Calculated properties

crystal & symmetry & case & method & remark & result & observed \\
\hline
Cu2GeS2Te2Zn & P1, No. 1 & (100) facet & r²SCAN+rVV10 & - & specific surface energy 0.6 J/m2 & - \\
HoFe2Si2 & I4/mmm & - & r²SCAN & - & bandwidth of hyperbolic dispersion 0.00 eV; CIELAB chroma 7; lightness L* 73; CIELAB red–green component -1; color coordinate b* 7; minimum plasma frequency over polarization directions 3.52 eV & - \\
AlHf3N2 & P63/mmc, No. 194 & - & r²SCAN & - & G 140 GPa; Young's modulus (Y) 339 GPa & - \\
Ca3Li4N6Si2 & C2/m, No. 12 & (010) facet & r²SCAN & - & specific surface energy 1.1 J/m2 & - \\
Nb2O6Sr & Pbcn, No. 60 & (010) facet & r²SCAN & - & ionization potential (IP) 7.4 eV & - \\
Cd2HgMgTe4 & I-42m, No. 121 & (110) facet & r²SCAN+rVV10 & - & specific surface energy 0.4 J/m2 & - \\
Ba3GaN3 & P63/m & temperature: 900, bands: hse06, doping: 19 & Boltzmann transport at a constant relaxation time (r²SCAN's bands fitted to HSE06's, with spin-orbit coupling) & - & S (n_e = 10¹⁹ cm⁻³, T = 900 K, constant τ) -296 uV/K; transport effective mass at an electron density of 10¹⁹ cm⁻³ and 900 K 0.36 mₑ; N_v*K* (n-type, 10¹⁹ cm⁻³, 900 K) 0.9; power factor S²σ at optimal electron doping at 900 K for a relaxation time of 10 fs 11.0 μW/(cm K²); doping-optimised n-type power factor along the most favourable axis at 900 K for a 10 fs scattering time 13.3 μW/(cm K²); peak σS² along the most favorable axis relative to σS² along the least favorable axis at equal n-type doping (900 K) 2.0 & - \\
AsBa4BiO & I4mm, No. 107 & (110) facet & r²SCAN+rVV10 & - & specific surface energy 0.6 J/m2 & - \\
Ba3O4Zn & P21/m, No. 11 & - & r²SCAN & - & ρ 6.00 g/cc; energy above the convex hull of competing phases 53 meV atom⁻¹; cohesive energy per atom 4.85 eV/atom & - \\
Y2S3 & R-3c & - & r²SCAN & - & G 29 GPa; Young's modulus (Y) 76 GPa & - \\
In3LiSc5 & P63/mcm, No. 193 & gap: HSE06, wavelength: 248, period: 100, width: 30, height: 150 & an index that was given by hand & with an index that was given by hand & wire-grid polarizer extinction ratio at 248 nm 25.2 dB; pass-axis transmittance of the wire grid at 248 nm 46 %; refractive index n of the film at 248 nm 1.71; thin-film extinction coefficient (k) at λ = 248 nm 2.27 & - \\
Mg5STe4 & I-4, No. 82 & (130) facet & r²SCAN+rVV10 & - & specific surface energy 0.6 J/m2 & - \\
GaInS3 & P61, No. 169 & - & r²SCAN & - & ε_elec from r2SCAN 5.55 & - \\
Mg2P4SiSn & I-4, No. 82 & - & r²SCAN & - & total magnetic moment per atom 0.0 μ_B/atom & - \\
CrLiO6Si2 pyroxene & C2/c, No. 15 & - & r²SCAN+U & - & theoretical E_g 3.7 eV & - \\
Cu3SSe3Ta & R3m, No. 160 & - & HSE & - & theoretical minimum vertical gap between the valence and conduction bands 3.18 eV; theoretical energy gap including spin-orbit interaction 2.53 eV; ρ 5.73 g/cc; energy above the convex hull of competing phases -1 meV atom⁻¹ & - \\
CdZnSn2Sb4 & I-4 & - & Boltzmann equation in r²SCAN+rVV10 & - & r2SCAN+vdW average phonon linewidth-to-frequency ratio at 300 K 1.2 % & - \\
O5Sn2Sr & Pbam, No. 55 & - & DD-RSH-CAM with spin-orbit coupling & - & theoretical E_g 5.2 eV & - \\
CuScSnS3 & Cmc21 & (010) surface & r²SCAN & - & specific surface energy 0.2 J/m2 & - \\
TiV2O6 & Cm & temperature: 300 & HSE & without scattering by spins & lattice thermal conductivity along the most conductive direction at 300 K from the Boltzmann transport equation with HSE06 9.87 W/(m K); isotropic average of κ_l at 300 K in the absence of isotopic disorder (HSE06 Boltzmann transport calculation) 8.25 W/(m K); phonon thermal conductivity along a at 300 K from the BTE with HSE06 force constants 6.63 W/(m K); lattice thermal conductivity along the b axis at 300 K from the Boltzmann transport equation with HSE06 9.87 W/(m K); κ_L along c at 300 K (HSE06, phonon BTE) 8.95 W/(m K) & - \\
rock-salt InN & Fm-3m & (210) surface & r²SCAN & - & specific surface energy 1.4 J/m2 & - \\
F3La & P63/mmc, No. 194 & - & AMSET without the carriers' screening of phonons (r²SCAN's bands fitted to HSE06's, with spin-orbit coupling) & - & μ_n at 600 K from AMSET 0.0 cm² V⁻¹ s⁻¹; AMSET power factor at 600 K and optimal electron doping 0.3 μW/(cm K²); AMSET thermopower at n = 10¹⁹ cm⁻³ and T = 600 K -640 uV/K; peak n-type ZT at 600 K with an assumed lattice thermal conductivity 0.02; AMSET-calculated n-type mobility at 600 K along the axis with the second-highest mobility 0.0 cm² V⁻¹ s⁻¹; electron POP scattering rate at 600 K (undoped crystal) 1250.1 per ps & - \\
Mn3Na2O7 & P-1, No. 2 & - & r²SCAN+U & - & enthalpy of formation -2.0 eV/atom & - \\
CuOSc3 & Cmcm, No. 63 & - & r²SCAN & - & r2SCAN square-wire resistivity ρ (w = 8 nm, T = 300 K, any SOC correction included) 82.2 uOhm cm; electron Drude lifetime τ_D at T = 300 K from r2SCAN, with spin–orbit correction if any 8.4 fs; ρ_ph(77 K) from Ziman's resistivity formula 13.49 uOhm cm; r²SCAN intraband plasma frequency with spin-orbit coupling correction, if any 2.35 eV; temperature coefficient of the phonon-limited resistivity at 300 K (r2SCAN, with any spin-orbit correction) 0.380 % per K; resistivity along the most resistive direction divided by that along the least resistive (r²SCAN, any spin-orbit correction included) 3.73 & - \\
CuAlTe2 & I-42d & - & HSE & - & theoretical minimum vertical gap between the valence and conduction bands 2.22 eV; theoretical energy gap including spin-orbit interaction 2.02 eV; ρ 5.19 g/cc; energy above the convex hull of competing phases -71 meV atom⁻¹ & band gap 2.18 eV (single crystal, 80 K, absorption edge from transmission and reflection), density 5.5 g/cm³ (chalcopyrite) \\
CaO4Ti2 & Cmcm, No. 63 & - & r²SCAN+DMFT at 600 K with no U on the anions, paramagnetic & - & first plasmon energy from dynamical mean-field theory, for the best-conducting or mean polarisation 1.91 eV & - \\
KAlSb4 & Pnma & - & r²SCAN+rVV10 & - & total magnetic moment per atom 0.0 μ_B/atom & - \\
Ge4ScTi & Amm2, No. 38 & - & linear response in r²SCAN & - & electron-phonon mass enhancement parameter λ 0.32 & - \\
CuLuO2 & R-3m, No. 166 & - & r²SCAN+U & - & enthalpy of formation -2.7 eV/atom & - \\
AuCa2F8La & I4/mmm, No. 139 & - & r²SCAN & - & ρ 5.31 g/cc; energy above the convex hull of competing phases 155 meV atom⁻¹; cohesive energy per atom 5.14 eV/atom & - \\
AgBO4Zn2 & I-42m, No. 121 & - & r²SCAN & - & ρ 6.27 g/cc; energy above the convex hull of competing phases 45 meV atom⁻¹; cohesive energy per atom 4.56 eV/atom & - \\
NiO6Pr2Ti & P21/c, No. 14 & - & Boltzmann equation in r²SCAN+U & - & wave-like tunneling fraction of the lattice thermal conductivity at 300 K from the Boltzmann transport equation with r2SCAN+U 8.00 %; mean phonon Γ/ω (r2SCAN+U, 300 K) 2.6 % & - \\